DFT results

rhombohedral B4C (space group R-3m) by SCAN → enthalpy of formation 0.0 eV atom⁻¹ [experiment: formation enthalpy -71 kJ/mol (298 K)]
Ta5F19 (space group P3, No. 143), non-spin-polarized by r²SCAN+U+rVV10 → enthalpy of formation -3.2 eV atom⁻¹
PdHfSi (space group Pnma, No. 62) by r²SCAN → enthalpy of formation -1.0 eV atom⁻¹
NiAs2S4 (space group P21/c, No. 14) by r²SCAN+rVV10 → enthalpy of formation -0.1 eV atom⁻¹
Co2B2O3Se3 (space group P1, No. 1) by r²SCAN+rVV10 → enthalpy of formation -1.4 eV atom⁻¹
BeMgSe2 (space group Pna21, No. 33) by r²SCAN+rVV10 → enthalpy of formation -1.2 eV atom⁻¹
InNaPo2 (space group R-3m, No. 166) by r²SCAN → enthalpy of formation -0.5 eV atom⁻¹
MoWZrO7 (space group P-1, No. 2) by r²SCAN → enthalpy of formation -2.6 eV atom⁻¹
PtCuO2 (space group Cmme, No. 67) by r²SCAN+U → enthalpy of formation -0.7 eV atom⁻¹
SbAsSe4 (space group P21/c) by r²SCAN+rVV10 → enthalpy of formation -0.2 eV atom⁻¹
NaI (space group P63/mmc) by r²SCAN → enthalpy of formation -1.5 eV atom⁻¹ [experiment: NaI (Fm-3m): formation enthalpy -287.7 kJ/mol, or -1.491 eV/atom (compiled standard enthalpy)]
Cr2GeO6 (space group P42/mnm, No. 136) by r²SCAN+U → enthalpy of formation -2.0 eV atom⁻¹